Simulation summary

Crystal	Symmetry	Theory	Remark	Cell volume per atom [Å3/atom]	observed
Ti2TaSiGe5	C2	HSE03	-	15.5	-
ZnMg4Se5	I-4m2	PBEsol	-	25.4	-
BiIr2O6	P-31m	MACE-MPA-0 (machine-learned potential)	not the ground state	13.4	-
Ba4SO3	Cmce	SevenNet-l3i5 (machine-learned potential)	-	24.8	-
Cd2Rb2OSeS	P-1	r2SCAN	-	26.4	-
CdPb4Se2Te3	Cm	HSE06	-	31.1	-
Cr21VNb2	C2/m	r2SCAN	-	11.9	-
WSrBa2O6	C2/m	HSE06	-	15.8	-
ZrCaO3	Cmcm	rigid-ion Morse (force field)	-	12.7	ZrCaO3 (Pm-3m): volume 12.99 Å³/atom (diffraction)
CrRb3H6	Fm-3m	PBEsol	-	16.6	-
AgYSTe	C2/m	MACE-MPA-0 (machine-learned potential)	-	26.2	-
Ba2GeO2S2	P21/m	PBEsol	-	21.7	-
VPbAsO6	P312	HSE06	-	12.7	-
Ti2GeWC4	Cm	PBEsol	-	12.6	-
K2MgZrSe3S	Pm	PET-MAD-S 1.6 (machine-learned potential)	-	25.4	-
TlSrO2Br	P21/m	r2SCAN	-	24.9	-
Zn2Pt2PdO8	C2	MACE-MPA-0 (machine-learned potential)	-	12.0	-
SnAuPd	I4mm	r2SCAN	-	18.3	-
Sn2PbTe3	Immm	r2SCAN	-	33.2	-
GaCo2Zr2	C2/m	PET-OMat-S (machine-learned potential)	-	16.0	-
CrAlZr6O2	Amm2	LDA	-	15.9	-
SnCaLi	P-6m2	PBEsol	-	24.2	-
Zr5AlPb2	I4/mcm	PBEsol	-	21.7	-
SnAgLu	P63mc	PBEsol	-	22.1	-
Cu4NiPd	P4/mmm	PET-OMat-S (machine-learned potential)	-	12.2	-
Cs4La4SeS3Te4	R3m	PBEsol	-	36.7	-
Mg3Hg2STe4	Cm	r2SCAN	-	32.4	-
Cd4Te3Se	P-43m	SevenNet-0 (machine-learned potential)	-	34.7	-
In2PSb	Ima2	PET-MAD-S 1.6 (machine-learned potential)	-	30.1	-
Hf2MgS4	C2/m	PET-OMat-S (machine-learned potential)	-	19.8	-
Hf3TiSe8	P1	SevenNet-l3i5+D3(BJ) (machine-learned potential)	-	21.5	-
AgTa8	I4/mmm	EAM (force field)	-	18.1	-